First-principles data

## LaFeO3 [R-3]
r²SCAN+U results
volume: 13 Å3/atom
experiment: LaFeO3 (Pnma): volume 12.10 Å³/atom (50 K, diffraction)

## ordered Hg2Br0.5Cl0.5 [R3m, No. 160]
r²SCAN+D3 results
enthalpy of formation: -0.4 eV per atom

## potassium tetrachlorochromate(II) [P4/mmm, No. 123]
r²SCAN+U results
magnetic moment: 0.0 μB/atom

## K3Cu4F13 [I4/mmm, No. 139]
r2SCAN results
magnetic moment: 0.0 μB/atom

## HgHfN2 [R-3m]
HSE06 results
calculated lowest direct bandgap: 2.42 eV

## RbCu3O4 [P4/mmm, No. 123]
r²SCAN+rVV10 results
magnetic moment: 0.0 μB/atom

## Zn2TeCl2 [I-4m2, No. 119]
r²SCAN+D4 results
crystal density: 4.25 g/cm³
signed distance to the hull of all other phases (positive above): 84 meV/atom

## LiFeF6 [P42nm, No. 102]
r²SCAN+U results
remark: the magnetic order is undecided
largest atom-resolved magnetic moment: 2.50 μ_B
spontaneous magnetization: 0.38 T
energy gain of the FM state over the most stable alternative spin configuration: 0.0 meV per magnetic atom

## WMoCr2Rh6 [Amm2, No. 38]
r2SCAN results
enthalpy of formation: -0.2 eV per atom

## CaEu2H6 [P-6]
r²SCAN+rVV10 results
volume: 13 Å3/atom

## Li2SiO3 [C2/m], gap: HSE06, wavelength: 157, thickness: 500
r2SCAN results
calculated EP at the smallest direct gap: 7.86 eV

## kermesite (antimony oxysulfide) [P-1, No. 2]
HSE06 results
calculated lowest direct bandgap: 1.98 eV

## ytterbium(II) oxide [Fm-3m, No. 225], NSP calculation
PBE results
volume: 14 Å3/atom
experiment: YbO (Fm-3m): volume 14.35 Å³/atom (diffraction)

## KCrPO4 [Pmn21]
r2SCAN results
remark: the magnetic order is undecided
magnetic moment: 0.6 μB/atom

## Ca2MnFeO5 [Ima2, No. 46]
r²SCAN+U results
volume: 12 Å3/atom

## perovskite KUO3
PBE results
largest atom-resolved magnetic moment: 0.89 μ_B
spontaneous magnetization: 0.00 T
energy gain of the FM state over the most stable alternative spin configuration: -7 meV per magnetic atom
experiment: ordered moment 0.2 μB (for U, roughly, at a low temperature, by neutron diffraction, on a powder)

## NaCo(CO3)2 [R-3, No. 148], NSP calculation
r2SCAN results
B0: 83 GPa

## SbSiSeS2 [P-1]
rev-vdW-DF2 results
layer exfoliation energy: 17.5 meV/Å²

## nickel(II) metaborate [C2/c, No. 15]
PBE results
enthalpy of formation: -1.9 eV per atom

## Rb2TlSb3 [R3m, No. 160]
HSE06 results
calculated lowest direct bandgap: 1.02 eV

## SrGa2 [P6/mmm]
PBE results
calculated bandgap energy: 0.0 eV

## LiMgRhCl6 [P2/m, No. 10], element: Li
r2SCAN results
energy above hull after full Li removal: 69 meV/atom

## Cs2TaBr4F2 [C2/m, No. 12]
r²SCAN+rVV10 results
magnetic moment: 0.0 μB/atom

## TiTa3Nb2Sn2 [Pmm2, No. 25]
PBE results
volume: 19 Å3/atom

## KZnAs [P63/mmc, No. 194]
r²SCAN+rVV10 results
crystal density: 3.87 g/cm³
signed distance to the hull of all other phases (positive above): -100 meV/atom
cohesive energy: 2.48 eV per atom

## TlBiCdTe3 [R3m, No. 160]
r²SCAN with spin-orbit coupling results
spin splitting at the top of the valence band with the r2SCAN meta-GGA: 66 meV
conduction-band-edge spin splitting calculated with r²SCAN: 151 meV
r2SCAN Rashba coefficient αR at the CBM: 2.49 eV Å
uniaxial spin fraction at the CB edge (r2SCAN): 50 %
overall uniaxial spin fraction at the conduction band minimum in r²SCAN: 50 %

## U3Fe2Si7 [Cmmm, No. 65]
PBE results
enthalpy of formation: -0.4 eV per atom

## Ta3WBTe4 [Ima2, No. 46], NSP calculation
r²SCAN+rVV10 results
volume: 25 Å3/atom

## TiMoAs2 [Pmc21, No. 26]
r2SCAN results
B0: 143 GPa

## LiZnAlF6 [P-31c, No. 163]
r2SCAN results
shear modulus: 51 GPa
Young's modulus E: 131 GPa

## LaIn3 [Pm-3m, No. 221]
the RPA on formation and cohesion (on PBEsol's orbitals) results
remark: from fcc In
formation energy in the random phase approximation: -0.54 eV per atom
experiment: formation enthalpy -49.94 kcal/mol, or -0.5414 eV/atom (AuCu3 type, 298 K, DTA)

## HfGa4 [P4/mmm, No. 123]
PBE results
volume: 18 Å3/atom